Simulation summary

Within DFT (r2SCAN), Nb14MoRu (Cmmm) is found to have a volume of 17.5 Å³ per atom.
RbSCN (Pnma) was studied in r2SCAN+rVV10, where its volume equals 27.9 Å³ per atom.
Au2Ba2Ge (C2/m) was studied in DFT (r2SCAN), where its volume equals 30.9 Å³ per atom.
RhRuLa2B2N2 (P-4m2) was studied in DFT (r2SCAN), where its volume equals 14.0 Å³ per atom.
Within r2SCAN+rVV10, C8H14N4S (P-1) is found to have a volume of 8.9 Å³ per atom.
As measured, Pt3Co (Pm-3m) has a volume of 14.06 Å³/atom (diffraction). Within DFT (r2SCAN), Pt3Co (R-3m) is found to have a volume of 14.4 Å³ per atom.
Al4PdY (Cmcm) was studied in DFT (r2SCAN), where its volume equals 18.2 Å³ per atom.
CsTl2Pb (P21/m) was studied in DFT (r2SCAN), where its volume equals 38.7 Å³ per atom.
Within r2SCAN+rVV10, MgTl4Cl6 (R-3c) is found to have a volume of 28.5 Å³ per atom.
Sr2PdCu2 (C2/c) was studied in DFT (r2SCAN), where its volume equals 22.9 Å³ per atom.
Within DFT (r2SCAN), InRh2As (P2_1/c) is found to have a volume of 17.0 Å³ per atom.
Pt3NiSc2 (Cmmm) was studied in DFT (r2SCAN), where its volume equals 15.6 Å³ per atom.
Within DFT (r2SCAN), Al7Ni2La3 (R-3m) is found to have a volume of 19.5 Å³ per atom.
Al2Cu4ZrCa (P-6m2) was studied in DFT (r2SCAN), where its volume equals 16.6 Å³ per atom.
PbSr2BaF8 (I4/mmm) was studied in DFT (r2SCAN), where its volume equals 17.3 Å³ per atom.
LiGeN (P6_3mc) was studied in r2SCAN+rVV10, where its volume equals 11.9 Å³ per atom.